DFT results

Compound; Space group; Case; Functional; Remark; Result; lab value
TaNbSb2O10; Pm; +1.5% biaxial strain in the (100) plane; PBEsol; -; "maximum distance from O to its first-shell neighbors 2.242 Å; strain along the (100) plane normal -0.893 %"; -
anhydrite (calcium sulfate); Cmcm, #63; +1% (100) biaxial strain; PBEsol; without LO-TO splitting; highest Γ-point phonon frequency 1098 1/cm; unstrained CaSO4 (Cmcm): highest zone-centre phonon = 1160 cm⁻¹ (Raman)
Bi4PO4Br; C2/m, #12; -; HSE06; -; theoretical band-gap energy 1.00 eV; -
ordered Ba0.5Ca0.5TiO3; Pmm2, #25; -; PBE; -; formation enthalpy -3.13 eV/atom; -
Sn2CGe; R3m, #160; -; PBEsol; -; volume per atom 21.8 Å^3/atom; -
Li2Au; I4/mcm, #140; -; r²SCAN; -; volume per atom 17.8 Å^3/atom; -
CrGeTe2; Pnnm, #58; +1.6% (001) biaxial strain; PET-OMat-S (machine-learned potential); -; "energy relative to the unstrained structure 2.796 meV per atom; mean biaxial stress (tension positive) 1.093 GPa"; -
NaNS2; Imm2, #44; -; MACE-MPA-0 (machine-learned potential); doubtful: it relaxed to a cell whose proportions differ from the given one's by over 8%; volume per atom 23.0 Å^3/atom; -